Simulation summary

Task: estimate the PBEsol+DMFT result for ordered Hf0.5Ti0.5SnC2 (P3m1).
Answer: maximum dynamically screened moment of a d shell in the paramagnetic state 0.000 μB and largest instantaneous d-shell moment m_inst 1.447 μB

Task: estimate the SevenNet-0 (machine-learned potential) result for PbCdSn2Se4 (Pmmm) (remark: without LO-TO splitting).
Answer: highest phonon wavenumber at q = 0 (without LO–TO splitting) 141 1/cm

Task: estimate the SevenNet-0 (machine-learned potential) result for Ca3ZnAl3Ga2 (P-62m) (remark: without LO-TO splitting).
Answer: highest phonon wavenumber at q = 0 (without LO–TO splitting) 253 1/cm

Q: What does MACE-MPA-0 (machine-learned potential) give for Li2BeSnTe4 (I-4)?
A: The GH is 13.72 GPa, the Young's modulus E in the Hill approximation is 35.60 GPa, the single-crystal elastic constant C11 is 38.16 GPa, the single-crystal elastic constant C12 is 21.43 GPa, the single-crystal elastic constant C13 is 25.55 GPa and the single-crystal elastic constant C33 is 45.34 GPa.

Q: What does optB88-vdW give for ordered Hf0.5Ti0.5Al (P4/mmm)?
A: The lowest optical phonon frequency at Γ (imaginary shown as negative) is 199.1 1/cm.

Q: What does optB88-vdW give for NaInTe2 (I-42d)?
A: The formation enthalpy is -0.60 eV atom⁻¹.

Task: estimate the DD-r2SCANH result for hexagonal ZnTe (P6_3mc) (+2.4% biaxial strain in the (10-10) plane, other dimensions held).
Answer: theoretical minimum vertical band gap 2.226 eV
In the lab, ZnTe (P63mc) shows a band gap of 2.3 eV (nanostructure, micro-photoluminescence of single nanowires at room temperature).

Task: estimate the GGA-PBEsol result for NbPd2 (Cmcm).
Answer: theoretical band-gap energy 0.00 eV

Q: What does GGA-PBEsol give for ZrSc7Bi4 (I-42m) (on the lattice of ZrSc7Sb4)?
A: The DOS within ~0.4 eV of EF is 0.852 states/eV per atom.

Task: estimate the GGA-PBEsol result for LiAgPb2I6 (R3).
Answer: theoretical minimum vertical band gap 2.333 eV

Q: What does HSE give for ordered Cd0.6Zn0.4Se0.4Te0.6 (Imm2) (-1% biaxial strain in the (010) plane)?
A: The theoretical band-gap energy is 1.43 eV.

Task: estimate the GGA-PBEsol result for ordered Ta0.5Nb0.5Ni2Al3 (I4/mmm).
Answer: DOS within ~0.4 eV of EF 0.425 states/eV per atom, GH 82.65 GPa, Young's modulus E in the Hill approximation 213.2 GPa, single-crystal elastic constant C11 267.2 GPa, single-crystal elastic constant C12 105.8 GPa and single-crystal elastic constant C13 142.0 GPa

Q: What does SevenNet-0 (machine-learned potential) give for Ta2CrMn2Co (C2/m)?
A: The K0 is 191 GPa.

Task: estimate the GGA-PBEsol result for orthorhombic LaInO3 (-2.25% uniaxial strain along [100], other dimensions held).
Answer: lowest optical phonon frequency at Γ (imaginary shown as negative) 67.68 1/cm, direction-averaged optical dielectric constant 4.911 and directionally averaged long-wavelength refractive index 2.216

Q: What does LDA give for ordered ZrZnAl0.5In1.5 (Fmmm) (remark: doubtful: it includes the strain energy of another functional's geometry)?
A: The formation enthalpy is -0.36 eV atom⁻¹.

Q: What does MACE-MPA-0+D3(BJ) (machine-learned potential) give for AgNCO (Cmcm)?
A: The mean atomic volume is 15.5 Å³ per atom.

Q: What does r²SCAN give for ordered ZnS0.25Se0.5Te0.25 (I-42m) (-2% uniaxial strain along [001])?
A: The mean strain normal to the load axis is 0.751 %.

Task: estimate the r²SCAN result for Ca4Bi6O13 (Amm2) (at 15 GPa).
Answer: mean atomic volume 14.0 Å³ per atom

Task: estimate the PET-OMAD-S (machine-learned potential) result for ScZr3N (Pm-3m).
Answer: GH 54.16 GPa, Young's modulus E in the Hill approximation 141.7 GPa, single-crystal elastic constant C11 184.6 GPa, single-crystal elastic constant C12 92.07 GPa, single-crystal elastic constant C44 60.18 GPa and ν_VRH 0.308

Task: estimate the GGA-PBEsol result for ordered Cd0.5Hg0.5S0.25Se0.25Te0.5 (Amm2).
Answer: mean atomic volume 30.4 Å³ per atom

Q: What does GGA-PBEsol give for ordered LaHf0.5Zr0.5Ge (C2/m)?
A: The mean atomic volume is 24.2 Å³ per atom.

Task: estimate the r²SCAN result for ordered Cd0.25Zn0.75S (Amm2).
Answer: mean atomic volume 20.9 Å³ per atom

Q: What does r²SCAN give for La4SnSeS2 (I-4m2)?
A: The DOS within ~0.4 eV of EF is 0.448 states/eV per atom, the max. Γ phonon freq. (computed cell) is 240.1 1/cm and the alloy formation enthalpy from the I4/mmm parent compounds La4SnSe3 and La4SnS3 is 1.363 meV/atom.

Task: estimate the GGA-PBEsol result for RbIrTe2 (P6_3/mmc).
Answer: Debye temperature from elastic wave velocities 195.4 K

Task: estimate the PET-MAD-S 1.6 (machine-learned potential) result for Ba2N2F (C2/c) (-2% biaxial strain in the (001) plane).
Answer: mean atomic volume 20.7 Å³ per atom

Task: estimate the r²SCAN result for KMgCuS2 (P2/c) (+4.5% shear strain between [001] and [010]) (remark: without LO-TO splitting).
Answer: highest phonon wavenumber at q = 0 (without LO–TO splitting) 415 1/cm

Q: What does r²SCAN give for ScAgSe2 (P2/m)?
A: The mean atomic volume is 23.8 Å³ per atom.

Q: What does GGA-PBEsol give for Cs2PbCl2At2 (I4/mmm) (+2% uniaxial strain along [110])?
A: The theoretical band-gap energy is 2.11 eV.

Q: What does r²SCAN give for AgIr7 (P4/mmm) (-0.5% biaxial strain in the (110) plane)?
A: The lowest optical phonon frequency at Γ (imaginary shown as negative) is 51.17 1/cm.

Q: What does PBEsol+DMFT give for RuSn2 (I4/mcm) (-2% biaxial strain in the (110) plane)?
A: The maximum dynamically screened moment of a d shell in the paramagnetic state is 0.138 μB, the largest instantaneous d-shell moment m_inst is 1.451 μB and the quasiparticle mass enhancement is 1.150.

Q: What does r2SCAN+SOC give for Hf4Ru (I4/m) (remark: doubtful: it includes the strain energy of another functional's geometry)?
A: The formation enthalpy is -0.30 eV atom⁻¹.

Task: estimate the HSE result for Mg3Sc4Hf (P4/mmm).
Answer: theoretical band-gap energy 0.00 eV